{"compound": "black zinc diphosphide (0 0 1) surface", "system": "11.2 Å film", "method": "HSE06@PBE", "calculated band gap [eV]": 0.9, "measured": "bulk ZnP2 (beta, monoclinic, P21/c): band gap = 1.6 eV (exciton optical spectroscopy)"}
{"compound": "β-LiPb", "space_group": "Pm-3m", "system": "(110) surface, 7.6 Å film", "method": "PBE+SOC", "calculated band gap [eV]": 0.0}
{"compound": "α-Al2O3", "space_group": "R-3c", "system": "(0001) surface, 6.6 Å film", "method": "PBE0@PBE", "calculated band gap [eV]": 7.3, "measured": "bulk Al2O3 (R-3c): band gap = 9.6 eV (XPS valence edge plus core-level electron energy loss onset)"}
{"compound": "β-nickel monoaluminide (1 1 0) surface", "system": "18.2 Å film", "method": "LDA", "calculated band gap [eV]": 0.0, "measured": "bulk NiAl (CsCl structure, Pm-3m): band gap = 0 eV (metallic, no gap)"}
{"compound": "ordered TiS1.5Se0.5", "space_group": "Cm, #8", "system": "two-dimensional (2D) nanosheet, 2 layers", "method": "r2SCAN", "calculated band gap [eV]": 0.5}
{"compound": "YTaBr7Cl", "space_group": "P1, #1", "method": "LDA", "calculated band gap [eV]": 1.3}
{"compound": "ordered Sn0.5Si0.5O2", "space_group": "Pnc2, #30", "method": "PBE+D3(BJ)", "calculated band gap [eV]": 2.5}
{"compound": "ordered ZnS0.75Te0.25", "space_group": "Amm2, #38", "method": "r2SCAN", "calculated band gap [eV]": 1.2}
{"compound": "1T-tin diselenide", "method": "LDA+SOC", "calculated band gap [eV]": 0.2, "measured": "band gap = 1.0 eV (n-type)"}
{"compound": "In2AlPAs2 (0 1 0) surface", "space_group": "Cm, #8", "system": "4.2 Å film", "method": "PBE0@PBE", "calculated band gap [eV]": 3.2}
{"compound": "calcium fluoride", "system": "slab model of the (010) surface, about 8 Å thick", "method": "LDA", "calculated band gap [eV]": 5.5}
{"compound": "ordered Al0.5Ga0.5N", "space_group": "Cm, #8", "method": "revPBE+D3(BJ)", "calculated band gap [eV]": 2.8}
{"compound": "Ge7C (0 1 0) surface", "space_group": "Cm, #8", "system": "9.5 Å film", "method": "r2SCAN", "remark": "doubtful: so small a gap may close between the k-points", "calculated band gap [eV]": 0.0}
{"compound": "ordered CdS0.5Se0.5 (11-20) surface", "space_group": "P3m1, #156", "system": "8.4 Å film", "method": "PBE", "calculated band gap [eV]": 1.8}
{"compound": "NiAg", "space_group": "P-6m2, #187", "method": "PBEsol", "calculated band gap [eV]": 0.0}
{"compound": "ordered In0.5Ga0.5N", "space_group": "Cm, #8", "method": "SCAN", "calculated band gap [eV]": 0.8, "measured": "In0.5Ga0.5N (alloy, wurtzite, P63mc): band gap = 1.75 eV (film, 295 K, optical absorption)"}